Computed values

Compound; Symmetry; Case; lab value; Functional; Remark; Result
SrBiS₂F; P4/nmm; -; optical gap 1.07 eV (at an unstated temperature, by optical absorption, on a powder); r2SCAN+rVV10; -; calculated band-gap energy 1.00 eV
(110) NiRhBO₅ surface; Cc; top layer Ni, then O, from the bulk band edges; -; hybrid DFT (HSE06); -; EA 6.35 eV
Ba₂Zr₇O₁₆; R3̄; aluminum substitutional on zirconium (Al(Zr)), 18f lattice site located at 0.0, 0.37, 0.88; -; r2SCAN with HSE06 band edges; further charges may be stable; "ZPL of the conduction-band-to-defect transition (initial charge state 0) 4.32 eV; Franck–Condon shift for electron capture at charge 0 1.88 eV; average phonon energy for electron capture in charge state 0 50 meV; S (Huang–Rhys, lower bound) for e⁻ capture at q = 0 37.5; classical electron capture barrier for charge state 0 0.79 eV; free-to-bound emission peak (radiative electron capture, initial q = 0) 2.44 eV"
Ba₆SnNb₄O₁₈; R3̄m; lanthanum substitutional on barium (La(Ba)), Wyckoff position 6c at (0, 0, 0.09); -; hybrid DFT (HSE06); further charges may be stable; "trap level Et − Ev (+/0) 4.06 eV; donor ionization energy (+/0) 0.71 eV"
(110) NiPt₄ surface; I4/m; top layer half a plane of Ni, then Pt; -; DFT (r2SCAN); -; surface relaxation Δz of the outer Ni atoms (relative to the slab center, outward positive) -0.31 Å
2H-WS₂; -; molybdenum–chlorine defect pair (Mo(W)–Cl(S)); -; DFT (r2SCAN); -; "E_bind for Cl(S)• + Mo(W)× -> (Cl(S)–Mo(W))• (positive if bound) 0.07 eV; E_bind for Cl(S)× + Mo(W)× -> (Cl(S)–Mo(W))× (positive if bound) 0.29 eV"
Ga₃AlN₄; Cm; aluminum on the gallium site (Al(Ga)), Wyckoff position 2a at (0, 0, 0), chemical potentials most favourable to the defect; -; r2SCAN with HSE06 band edges; -; formation energy with the Fermi level at midgap -0.07 eV
Cr₀.₂₅V₀.₇₅B₂; P6/mmm; random alloy; -; DFT (r2SCAN); -; "ΔH_mix 7.5 meV atom⁻¹; interaction parameter Ω 0.120 eV per shared site; ρ_calc 5.18 g cm⁻³; volume expansion relative to Vegard's rule 0.2 %"
(011̄2) shandite-type Pd₃Pb₂Se₂ surface; -; top layer PdPb₂, then Se; -; DFT (r2SCAN); -; E_vac − EF 3.62 eV
TiGe₂O₆; C2/c; aluminum substitutional on germanium (Al(Ge)); -; r2SCAN with HSE06 band edges; -; "ZPL of the conduction-band-to-defect transition (initial charge state 0) 3.50 eV; Franck–Condon shift for electron capture at charge 0 1.42 eV; average phonon energy for electron capture in charge state 0 58 meV; S (Huang–Rhys, lower bound) for e⁻ capture at q = 0 24.5; classical electron capture barrier for charge state 0 0.77 eV; free-to-bound emission peak (radiative electron capture, initial q = 0) 2.09 eV"
In₆MoO₁₂; R3̄; indium on the molybdenum site (In(Mo)); -; hybrid DFT (HSE06); -; "trap level Et − Ev (+/0) 0.12 eV; donor ionization energy (+/0) 3.55 eV; trap level Et − Ev (0/3−) 1.03 eV; trap depth Ec − Et (0/3−) 2.64 eV"
Y3VO5(OH)3; P21/m; (12-1) surface, ending in H (out of O3H2) over OH, O3H (out of O3H2) and VO; -; r2SCAN+U; -; surface relaxation Δz of the outer H atoms (relative to the slab center, outward positive) 0.03 Å
Zn₄P₆ON₁₂; I4̄3m; vacant nitrogen site (Va(N)); -; r2SCAN with HSE06 band edges; further charges may be stable; "0–0 transition energy for hole capture starting from charge state -1 2.84 eV; relaxation energy for hole capture in charge state -1 0.73 eV; mean phonon energy of the q → q + 1 hole-capture transition with q = -1 79 meV; classical activation energy for non-radiative capture of a hole by the defect with charge -1 1.51 eV; PL peak position for radiative hole capture by the -1 charge state 2.11 eV; full width at half maximum of the emission band at 300 K for hole capture at charge -1 0.60 eV"
Hf₂N₂S; Immm; manganese substitutional on hafnium (Mn(Hf)); -; r2SCAN with HSE06 band edges; further charges may be stable; "acceptor ionization energy (0/−) 0.60 eV; trap depth Ec − Et (0/−) 2.60 eV; trap level Et − Ev (−/2−) 1.98 eV; trap depth Ec − Et (−/2−) 1.22 eV"
orthorhombic Ca₂Ge; -; vacant germanium site (Va(Ge)), under the most favorable growth conditions for the defect; -; r2SCAN with HSE06 band edges; further charges may be stable; formation energy with the Fermi level at midgap 0.75 eV
Ba₄Nb₂TeO₁₂; R3m; niobium on the tellurium site (Nb(Te)); -; DD-RSH-CAM; -; "trap level Et − Ev (+/−) 1.80 eV; trap depth Ec − Et (+/−) 3.87 eV"